First-principles data

We ran PET-OMat-S (machine-learned potential) on LuSc3GaN5 (R3m) (remark: without LO-TO splitting) and found that its ω_max(Γ) is 638 cm-1.

When AlZn₂LiSe₄ (I4̄2m) is calculated with MACE-MPA-0 (machine-learned potential), the min. optical phonon freq. at Γ (imag. as negative) is 72.53 cm-1.

When ZnLiRbF₆ (P312) (cell parameters taken from RbLiHgF₆) is calculated with vdW-DF-C09 (remark: without LO-TO splitting), the ω_max(Γ) is 400 cm-1.

When Y₃InSc₂N₆ (P3̄m1) is calculated with r2SCAN, the min. optical phonon freq. at Γ (imag. as negative) is 77.59 cm-1, the average κL at 300 K is 10.12 W/m·K, the κL perpendicular to c at 300 K is 11.23 W/m·K, the κL,c(300 K) is 7.908 W/m·K and the direction-averaged lattice contribution to the thermal conductivity at 300 K with every element isotopically pure is 10.12 W/m·K.

We ran r²SCAN+SOC on AgAuPdCa (I4̄m2) and found that its enthalpy of formation is -0.49 eV atom⁻¹.

We ran DD-r²SCANH on BiSBr (P2₁/m) (+0.8% equibiaxial strain in (100)) and found that its computed energy band gap is 2.54 eV. Measurements on unstrained BiSBr (Pnma) find a band gap of 1.95 eV (experimental value quoted from Springer Materials).

We ran MACE-MPA-0 (machine-learned potential) on Ga5N2As3 (R3m) (at 3 GPa) and found that its atomic volume is 18.0 Å³/atom.

We ran HSE06 on Li2Ca2Br5Cl (P1) and found that its hole eff. mass (directional harmonic avg.) is 1.330 m_0, its Hill shear modulus is 10.36 GPa, its E_VRH is 26.72 GPa, its highest zone-center phonon frequency of the computed cell is 261.1 cm-1, its energy of mixing ΔE_mix (reference states: LiCaCl₃ and LiCaBr₃, both in space group R3c) is 2.377 meV/atom and its Voigt-Reuss-Hill Poisson ratio ν_VRH is 0.289.

When NbHf₃N₄ (Pmmm) is calculated with PBEsol, the bulk modulus K is 292 GPa.

When CuZnSb (Cmcm) is calculated with LDA, the atomic volume is 18.3 Å³/atom.

When GaBNP (Pmc2₁) (-2.4% [100] uniaxial strain) is calculated with r2SCAN, the E_strained − E_unstrained is 6.963 meV/atom and the uniaxial stress (tension positive) is -7.809 GPa.

We ran LDA on Bi₂SnIn₅SbTe (P1) (remark: doubtful: it includes the strain energy of another functional's geometry) and found that its enthalpy of formation is -0.05 eV atom⁻¹.

When Ta3AlB8 (P6/mmm) is calculated with MACE-MPA-0 (machine-learned potential), the enthalpy of formation is -0.52 eV atom⁻¹.

When KNaSe (P4/nmm) is calculated with LDA, the computed energy band gap is 1.23 eV.

When Hf3S3Se2Te (P3m1) (+1.5% biaxial strain in the (0001) plane) is calculated with r²SCAN+D3(BJ), the density of states N(E) averaged over approximately EF ± 0.2 eV is 0.122 states/eV per atom, the E_strained − E_unstrained is 4.987 meV/atom and the average of the two in-plane principal stresses (tension taken as positive) is 2.087 GPa.

We ran PBEsol on Be₂C₃ (Pnnm) (+1.2% [010] uniaxial strain) and found that its static k value is 13.3.

We ran PBEsol on ZrTaTi₂N₄ (I4/mmm) and found that its calculated density is 8.553 g/cc, its average nearest-neighbor distance ⟨dNN⟩ is 2.159 Å, its lattice parameter a is 4.354 Å, its c-axis length is 8.682 Å and its average distance from the Zr site to its 6 nearest neighbors is 2.186 Å.

We ran HSE06 on L10 CuAu (-0.8% [001] uniaxial strain) (remark: doubtful) and found that its mean Fermi velocity ⟨vF⟩ is 12.98 10⁵ m/s.

We ran r2SCAN on AlGa₂InAs₄ (I4̄) and found that its Debye characteristic temperature from elastic data is 329.7 K.

We ran HSE06 on Zn₃Ni₃Ge (R3̄m) and found that its atomic volume is 13.2 Å³/atom.

When ZnBe₃Se₄ (P4̄3m) is calculated with r2SCAN, the atomic volume is 18.6 Å³/atom.

We ran HSEsol on 3R-TaS2 (R3m) (+2% biaxial strain in the (0001) plane, other dimensions held) and found that its density of states N(E) averaged over approximately EF ± 0.2 eV is 0.654 states/eV per atom and its mean Fermi velocity ⟨vF⟩ is 3.130 10⁵ m/s.

We ran HSE06 on Cu₂MgSiSe₄ (Pmn2₁) (+6.75% shear deformation between [010] and [100]) and found that its computed energy band gap is 2.04 eV.

We ran r²SCAN+D3(BJ) on Th3Te3H3IBr2 (Cm) and found that its min. optical phonon freq. at Γ (imag. as negative) is 57.40 cm-1.